DFT results

Q: What does GGA-PBEsol give for Pb5Ge3O11 in P3?
A: The C33 is 82.8 GPa, the C44 is 18.6 GPa and the C66 is 19.6 GPa.
When Pb5Ge3O11 (P3) is measured, the C33 is 94.2 GPa (298 K, ultrasonic), the C44 is 22.4 GPa (298 K, ultrasonic pulse superposition) and the C66 is 21.1 GPa (298 K, ultrasonic).

Q: What does revPBE give for LiSrAlF6 in P-31c?
A: The C33 is 88.2 GPa, the C44 is 34.9 GPa and the C66 is 28.4 GPa.

Q: What does revTPSS give for geikielite (TiMgO3)?
A: The C33 is 267 GPa, the C44 is 81.8 GPa and the C66 is 93.9 GPa.

Q: What does vdW-DF2 give for CsH2PO4 in P21/m?
A: The C33 is 37.8 GPa, the C44 is 9.5 GPa and the C66 is 9.1 GPa.

Q: What does revTPSS give for hexagonal CrH?
A: The C33 is 492 GPa, the C44 is 201 GPa and the C66 is 141 GPa.

Q: What does r²SCAN+D4 give for antifluorite Na2S?
A: The C33 is 58.6 GPa, the C44 is 19.7 GPa and the C66 is 19.7 GPa.
Measurements on it find a C44 of 21.3 GPa (antifluorite).

Q: What does vdW-DF3-opt2 give for CaCu5-type Ni5La?
A: The C33 is 268 GPa, the C44 is 64.7 GPa and the C66 is 49.6 GPa.
Measurements on Ni5La (P6/mmm) find a C33 of 230 GPa (hexagonal) and a C44 of 59.9 GPa (hexagonal).

Task: estimate the HSE result for spinel Ga2ZnO4.
Answer: C33 271 GPa, C44 121 GPa and C66 121 GPa

Task: estimate the vdW-DF3-opt2 result for AlNb2C MAX phase.
Answer: C33 300 GPa, C44 143 GPa and C66 112 GPa

Q: What does revTPSS give for rhodochrosite (MnCO3) in R-3c?
A: The C33 is 114 GPa, the C44 is 38.5 GPa and the C66 is 56.8 GPa.
When it is measured, the C33 is 133 GPa (Brillouin scattering), the C44 is 44.5 GPa (Brillouin scattering) and the C66 is 66 GPa (Brillouin scattering).

Task: estimate the HSEsol result for zinc-blende GaAs in F-43m.
Answer: C33 124 GPa, C44 63.0 GPa and C66 63.0 GPa
Experiment gives it a C44 of 59.4 GPa (zinc blende, 300 K).

Task: estimate the rev-vdW-DF2 result for diopside (MgCaSi2O6) in C2/c.
Answer: C33 260 GPa, C44 78.7 GPa and C66 74.2 GPa